Calculated properties

At the revTPSS level, TiSiGe in C2/m (+2.4% biaxial strain in the (001) plane, other dimensions held) shows a calculated VBM–CBM gap of 0.00 eV.

According to MS2, PbCu4P10 in R3m, rhombohedral has a calculated VBM–CBM gap of 0.49 eV.

According to HSE, 2H-molybdenum ditelluride in P6_3/mmc, hexagonal (+1% uniaxial strain along [11-20]) has a calculated VBM–CBM gap of 1.15 eV. Experiment gives unstrained MoTe2 (P63/mmc) a band gap of 0.94 eV (room-temperature photoluminescence).

According to vdW-DF-C09, wurtzite indium antimonide has a calculated VBM–CBM gap of 0.00 eV. Experiment gives InSb (sphalerite, F-43m) a band gap of 0.18 eV (at Γ).

At the HSE06@PBE level, fergusonite lanthanum niobate shows a calculated VBM–CBM gap of 5.59 eV. Measurements on LaNbO4 (C2/c) find an optical gap of 4.35 eV (from a fit that allows for excitons, at an unstated temperature, by diffuse reflectance, on a powder).

At the r2SCAN+D3(BJ) level, Sn2S3Se in P3m1, trigonal shows a calculated VBM–CBM gap of 0.91 eV.

At the GGA-PBE level, Fe in Fm-3m (+1.6% biaxial strain in the (001) plane) (remark: doubtful) shows a calculated VBM–CBM gap of 0.00 eV. Measurements on unstrained Fe (Im-3m) find a band gap of 0 eV (a metal, no gap).

According to HSE, zirconium diselenide in P-3m1, trigonal (+1% uniaxial strain along [1-100]) (remark: doubtful: the step to a band edge, which was taken from another method's bands, may not hold here) has a calculated VBM–CBM gap of 0.61 eV. Measurements on unstrained ZrSe2 (C6 (CdI2 type), P-3m1) find an optical gap of 1.2 eV (298 K).

At the GW (G₀W₀@PBEsol) level, zinc telluride shows a calculated VBM–CBM gap of 1.92 eV. Measurements on it find a band gap of 2.26 eV.

According to GW (G₀W₀@PBE), Mg3SSe2 in P3m1, trigonal has a calculated VBM–CBM gap of 3.89 eV.

According to GGA-PBEsol, monoclinic Nb6C5 (+2.4% uniaxial strain along [100]) has a calculated VBM–CBM gap of 0.00 eV. Experimentally, unstrained Nb6C5 (phase not stated) has a band gap of 0 eV (a metal, no gap).

According to GGA-PBE, manganese telluride in Cmcm, orthorhombic has a calculated VBM–CBM gap of 0.00 eV. Measurements on MnTe (NiAs type, P63/mmc) find a band gap of 1.27 eV.